r2SCAN-L run on W2SiP [P4mm] finished: V/N = 14 Å3/atom
GAM run on Hg3ZnTe4 [Pm] finished: V/N = 37 Å3/atom
GGA-PBEsol run on AgAlS2 [R3m] finished: V/N = 18 Å3/atom [experiment: AgAlS2 (P3m1): volume 18.14 Å³/atom (diffraction)]
DFT-LDA run on SeOF2 [P1], at 1 GPa finished: V/N = 13 Å3/atom [experiment: SeOF2 (Pca21) at ambient pressure: volume 16.44 Å³/atom (diffraction)]
r2SCAN+D3(BJ)-ATM run on rutile-type RuO2 finished: V/N = 10 Å3/atom [experiment: volume 10.45 Å³/atom (diffraction)]
BEEF-vdW run on CaNi3ZnAl [P2/m] finished: V/N = 15 Å3/atom
r2SCAN meta-GGA run on Y2Pt2Cu [Immm] finished: V/N = 20 Å3/atom
PET-MAD-S 1.6 (machine-learned potential) run on CdHg2ZnTeS3 [Amm2] finished: V/N = 26 Å3/atom
PBEsol+D3 run on Ca2PF [Pmmn], +1% biaxial strain in the (001) plane finished: V/N = 21 Å3/atom
HSE06 hybrid DFT run on Heusler MnRh2Ge [Fm-3m] finished: V/N = 14 Å3/atom
MS1 run on TiMoN2 [I41/amd] finished: V/N = 10 Å3/atom
r2SCAN meta-GGA run on YHfNi [P4/nmm] finished: V/N = 21 Å3/atom
GGA-PBEsol run on delta-YH2 finished: V/N = 11 Å3/atom [experiment: volume 11.71 Å³/atom (diffraction)]
MACE-MPA-0 (machine-learned potential) run on Li2Nb2Se3O [P3m1] finished: V/N = 16 Å3/atom
TM run on TiTaZnC [R3m] finished: V/N = 14 Å3/atom
r2SCAN meta-GGA run on SrRu2S4O2 [C2] finished: V/N = 19 Å3/atom
r2SCAN+rVV10+SOC run on ZrNb2Se4Te2 [P3m1] finished: V/N = 25 Å3/atom
r2SCAN meta-GGA run on RhPt5 [C2/m] finished: V/N = 15 Å3/atom
MS-B86bl run on Pd2AgAl [P4/mmm] finished: V/N = 15 Å3/atom
MS-B86bl run on Ta2Si3C5 [P3m1], -0.75% uniaxial strain along [0001] finished: V/N = 12 Å3/atom
AFQMC run on zincblende ZnSe, at 2 GPa finished: V/N = 22 Å3/atom [experiment: ZnSe (F-43m) at ambient pressure: volume 22.76 Å³/atom (diffraction)]
optB88-vdW run on BeHg3Te4 [P-43m] finished: V/N = 33 Å3/atom
TM run on LuScIn2N4 [Cmmm] finished: V/N = 13 Å3/atom
HSE06 hybrid DFT run on Ca2Pd3As [R-3m] finished: V/N = 19 Å3/atom